Calculated properties

PBE gives a (112̄0) slab of AlCu (R3̄m) (film thickness 7.0 Å) a surface energy γ of 1.1 J/m^2.

GFN1-xTB (tight binding) gives YIn₂Ga₉N₁₂ (P1) a volume of 13 Å³/atom.

PBE predicts that InAlSe₃ (R32) has a frequency of the highest optical mode at Γ in the computed cell of 276.0 1/cm.

PBEsol predicts that Fe incorporated on the Sc sublattice (FeSc) in ScBiO₃ (R3c) (1/6 substitution) has a total magnetic moment per cell of 5 μB and a highest spin moment of any atom of 4.128 μB.

PBEsol gives a (100) slab of TaVN₂ (Imm2) (film thickness 8.5 Å) a surface energy γ of 3.4 J/m^2.

r2SCAN gives Ga incorporated on the Al sublattice (GaAl) in α-AlF₃ (1/8 substitution) a unit-cell edge length a of 4.879 Å, a c-axis length of 12.56 Å, a mean dopant-site bond length (CN = 6) of 1.879 Å and a relative change in volume per atom of 0.922 %.

MACE-MPA-0+D3(BJ) (machine-learned potential) gives an atomically thin sheet of Li₂TeO₃ (C2/c) (thickness of 2 layers) an energy of cleavage of 0.4 J/m^2.

LDA predicts that the (11-20) surface of InGa2AlSb4 (P3m1) (6.6 Å film) (remark: doubtful: it includes the strain energy of another functional's geometry) has a surface energy γ of 0.6 J/m^2.

PBE+D3(BJ) gives a neutral S vacancy (next to 3 Mo) in MoTaS4 (P-6m2) (24-atom cell) an electronic DOS in a window of about ±0.4 eV centered on the Fermi energy of 0.446 states/eV per atom.

r2SCAN gives the neutral O self-interstitial (Oᵢ) in cubic perovskite SrHfO₃ (supercell of 40 atoms) a total magnetic moment per cell of 2 μB and a highest spin moment of any atom of 0.942 μB.

PBE gives CaZrSi₂ (Amm2) a lowest q = 0 optical phonon frequency ν_opt (minus sign if imaginary) of 169.6 1/cm.

PBEsol gives TiW₃Al₂C₂ (P3m1) an electronic DOS in a window of about ±0.4 eV centered on the Fermi energy of 0.446 states/eV per atom.

When Ge3N4 (phase not stated) is measured, the formation enthalpy is -65.3 kJ/mol (298 K). PBE+D3 predicts that beta-Ge₃N₄ (P6₃/m) has a ΔEf of -0.1 eV per atom.

PBE predicts that Cs₄Tl₃InI₈ (P3̄m1) has an average electron effective mass of 0.40 m_0.

revTPSS predicts that a neutral Sn-on-Ge antisite (SnGe) (site 2 of 2) in SnGe₂SiO₈ (Cmm2) (supercell of 24 atoms) has a calculated largest energy gap near the Fermi level of 2.189 eV and a calculated gap between the highest occupied and lowest unoccupied levels of 2.189 eV.

MACE-MPA-0 (machine-learned potential) gives Sr incorporated on the La sublattice (SrLa) in Mg₂LaTaO₆ (R3̄) (1/4 substitution) a substitution energy of 1.7 eV.

LDA+U predicts that cubic HgTe (F4̄3m) has a calculated gap between the highest occupied and lowest unoccupied levels of 0.000 eV.

LAK predicts that HfSnSSe3 (P3m1) has a calculated largest energy gap near the Fermi level of 0.818 eV and a calculated gap between the highest occupied and lowest unoccupied levels of 0.818 eV.

PBEsol gives a (112̄0) slab of AlBN₂ (P3m1) (film thickness 10.0 Å) an electron affinity χ of 2.5 eV.

PBEsol gives the (001) surface of NaSbO2 (C2/c) (8.7 Å film) an electron affinity χ of 2.9 eV.

PBEsol gives K4I2BrCl (I4/mmm) a mean clamped-ion dielectric constant of 3.098, a long-wavelength index of refraction (isotropic average) of 1.760 and a birefringence (ne − no) of 0.018.

rev-vdW-DF2 gives neutral O in an interstitial position (Oᵢ) in HfMoSe₃Te (P3m1) (24-atom supercell, referenced to the pure elements) an energy of formation of -3.6 eV.

In experiments on LiMnAs (tetragonal, antiferromagnetic, P4/nmm), the ordered moment is 3.72 μB (for Mn, 1.6 K, neutron powder diffraction). PBE predicts that LiMnAs (P4/nmm) (remark: not the ground state) has an electronic DOS in a window of about ±0.2 eV centered on the Fermi energy of 0.626 states/eV per atom, a near-EF spin polarization of -26.01 % and a highest spin moment of any atom of 1.730 μB.

PBEsol predicts that the (110) surface of BaZnF4 (Cmc21) (4.0 Å film) has an electron affinity χ of 1.9 eV.

r2SCAN+rVV10 predicts that In substituting for W in NbWS4 (P-3m1) (16.7% In) (remark: doubtful) has an electronic DOS in a window of about ±0.4 eV centered on the Fermi energy of 0.431 states/eV per atom.

HSE06 predicts that Li₁₆TaNbP₈O (R3) has a calculated largest energy gap near the Fermi level of 2.444 eV and a calculated gap between the highest occupied and lowest unoccupied levels of 2.444 eV.

PBEsol gives a neutral Li-on-Al antisite in Li3GaAl2O6 (C2/m) (36-atom cell) a total magnetic moment per cell of 2 μB and a highest spin moment of any atom of 0.223 μB.

HSE06@PBE predicts that N substituting for O (next to 2 Ge and 1 Sn) in ZrSnGeSiO8 (Pm) (12.5% N) has a calculated largest energy gap near the Fermi level of 2.742 eV, a calculated gap between the highest occupied and lowest unoccupied levels of 2.742 eV, a total magnetic moment per cell of 1 μB and a highest spin moment of any atom of 0.309 μB.

LDA (VWN) predicts that a (010) thin film of VNi₂ (thickness ≈ 7 Å, Mo substituted for the outermost V) has an electronic DOS in a window of about ±0.2 eV centered on the Fermi energy of 1.381 states/eV per atom.

PBE gives a neutral Sr-on-Ti antisite (SrTi) in cubic SrTiO₃ (Pm3̄m) (40-atom supercell, referenced to the pure elements) an energy of formation of 9.9 eV.

rigid-ion Morse (force field) predicts that a (0001) slab of ilmenite-type CaSnO₃ (film thickness 20.3 Å) has a surface energy γ of 1.0 J/m^2.

WC gives SnSi₂O₆ (C2) a volume of 13 Å³/atom.